Simulation summary

Calculations on a sheet of I-Cu2WS4 [I-42m] (3 layers) with PBE+D3(BJ) yield a theoretical smallest valence-to-conduction band gap at the same k-point of 1.887 eV.

With HSE06, we obtain for a 2D sheet of GeSb2STe3 [R3m, #160] (2-layer slab) a theoretical smallest valence-to-conduction band gap at the same k-point of 0.298 eV.

Calculations on Zn2Mg3O5 [Immm, #71] with PBE0@PBE yield a theoretical smallest valence-to-conduction band gap at the same k-point of 5.012 eV.

With vdW-DF-cx, we obtain for a 2D sheet of alpha-MoO3 [Pnma, #62] (1-layer) a theoretical smallest valence-to-conduction band gap at the same k-point of 2.451 eV. When MoO3 (orthorhombic alpha-MoO3, Pnma) is measured, the smallest direct gap is 3.2 eV (nanostructure, diffuse reflectance spectroscopy).

With PBEsol, we obtain for the (0001) surface of LuF3 [P-3c1] (10.3 Å film) a theoretical smallest valence-to-conduction band gap at the same k-point of 6.949 eV.

With HSE06, we obtain for B2NP [R3m, #160] a theoretical smallest valence-to-conduction band gap at the same k-point of 2.317 eV.

With revPBE, we obtain for an InSc4N5(1 1 0) slab [I4/mmm, #139] (6.8 Å thick) a theoretical smallest valence-to-conduction band gap at the same k-point of 1.037 eV.

With PBE0@PBE, we obtain for a GaAl3P4(0 1 0) slab [Cm, #8] (7.7 Å thick) a theoretical smallest valence-to-conduction band gap at the same k-point of 3.248 eV.

With HSE06@PBE, we obtain for a 2D sheet of GaIn3S4 [Cm, #8] (1-layer) a theoretical smallest valence-to-conduction band gap at the same k-point of 2.780 eV.

Calculations on ZnCdSeTe [R3m, #160] with HSE06@PBE yield a theoretical smallest valence-to-conduction band gap at the same k-point of 1.464 eV.

With HSE03, we obtain for a (11-20)-cut slab of CdS (~8 Å thick) a theoretical smallest valence-to-conduction band gap at the same k-point of 2.624 eV.

With HSE06+D4, we obtain for a Ga2AsSb(11-20) slab [P3m1, #156] (8.4 Å thick) a theoretical smallest valence-to-conduction band gap at the same k-point of 1.815 eV. In the lab, bulk GaAs0.5Sb0.5 (alloy, F-43m) shows a band gap of 0.81 eV.

With PBE, we obtain for a BN(1 1 0) slab [F-43m, #216] (11.5 Å thick) a theoretical smallest valence-to-conduction band gap at the same k-point of 2.954 eV. In experiments on BN (hexagonal (layered), P63/mmc), the smallest direct gap is 6.42 eV (film, 300 K, photocurrent excitation spectroscopy).

With rVV10, we obtain for Pb3SnO4 [I4mm, #107] a theoretical smallest valence-to-conduction band gap at the same k-point of 1.736 eV.

With PBE+D4, we obtain for a 2D sheet of Bi3SbTe6 [Cm, #8] (3-layer slab) a theoretical smallest valence-to-conduction band gap at the same k-point of 0.393 eV.

Calculations on chalcopyrite CuGaSe2 [I-42d] with PBEsol (remark: doubtful: the gap is so narrow that the bands may be crossed or inverted) yield a theoretical smallest valence-to-conduction band gap at the same k-point of 0.139 eV. When CuGaSe2 (I-42d) is measured, the band gap is 1.65 eV (chalcopyrite, 298 K).

Calculations on a 2D sheet of alpha-MgCl2 [R-3m, #166] (3-layer slab) with HSE06@PBE yield a theoretical smallest valence-to-conduction band gap at the same k-point of 7.214 eV. Experimentally, bulk MgCl2 (R-3m) has a band gap of 9.2 eV.

Calculations on a wurtzite BeTe(11-20) slab (12.0 Å thick) with PBE yield a theoretical smallest valence-to-conduction band gap at the same k-point of 2.299 eV. Experiment gives bulk BeTe (F-43m) a smallest direct gap of 4.2 eV.

With vdW-DF-cx, we obtain for a rutile SnO2(0 0 1) slab [P4_2/mnm, #136] (4.8 Å thick) a theoretical smallest valence-to-conduction band gap at the same k-point of 0.802 eV. In the lab, bulk SnO2 (P42/mnm) shows a band gap of 3.5 eV (approximate).

Calculations on a TiHfO4(1 0 0) slab [C2/m, #12] (10.1 Å thick) with PBEsol yield a theoretical smallest valence-to-conduction band gap at the same k-point of 2.539 eV.

With GLLB-SC, we obtain for chalcopyrite ZnGeAs2 a theoretical smallest valence-to-conduction band gap at the same k-point of 0.759 eV. Measurements on it find a band gap of 1.15 eV.

Calculations on SnZrN2Cl2 [C2/m, #12] with PBE yield a theoretical smallest valence-to-conduction band gap at the same k-point of 1.623 eV.

With r2SCAN+rVV10, we obtain for a 2D sheet of MoWS3Se [Pm, #6] (1-layer) a theoretical smallest valence-to-conduction band gap at the same k-point of 1.899 eV.

With PBE0@PBE, we obtain for a 2D sheet of 2H-WS2 [P6_3/mmc, #194] (1-layer) a theoretical smallest valence-to-conduction band gap at the same k-point of 3.064 eV. In experiments on bulk WS2 (P63/mmc), the smallest direct gap is 1.98 eV (300 K, A exciton transition energy, exciton binding not added).

With PBE0@PBE, we obtain for a Ba2HF3(11-20) slab [R3m, #160] (4.4 Å thick) a theoretical smallest valence-to-conduction band gap at the same k-point of 5.072 eV.

With HSE06@PBE, we obtain for a ZnMgO2(11-20) slab [P3m1, #156] (4.9 Å thick) a theoretical smallest valence-to-conduction band gap at the same k-point of 3.987 eV. In the lab, ZnMgO2 (alloy, P63mc) shows a band gap of 4.5 eV (film).

With PBE0@PBE, we obtain for a C(1 1 1) slab [Fd-3m, #227] (slab thickness 18.5 Å, H-passivated) a theoretical smallest valence-to-conduction band gap at the same k-point of 3.868 eV. When bulk C (diamond, Fd-3m) is measured, the smallest direct gap is 7.12 eV (natural diamond, onset of direct absorption, optical absorption).

With HSE06@PBE, we obtain for BiLaOSe2 [P4/nmm, #129] a theoretical smallest valence-to-conduction band gap at the same k-point of 0.932 eV.

With HSE06@PBE, we obtain for the (11-20) surface of NaBiF4 [R-3m] (8.0 Å film) a theoretical smallest valence-to-conduction band gap at the same k-point of 5.850 eV.

With HSE06@PBE, we obtain for the (010) surface of Li2TaNbO6 [Amm2] (13.1 Å film) a theoretical smallest valence-to-conduction band gap at the same k-point of 5.389 eV.

Calculations on a 2D sheet of Mo3SeS5 [Cm, #8] (2-layer slab) with PBE+D3(BJ) yield a theoretical smallest valence-to-conduction band gap at the same k-point of 1.135 eV.

With HSE06, we obtain for a CeSrO3(11-20) slab [P3m1, #156] (3.9 Å thick) a theoretical smallest valence-to-conduction band gap at the same k-point of 3.810 eV.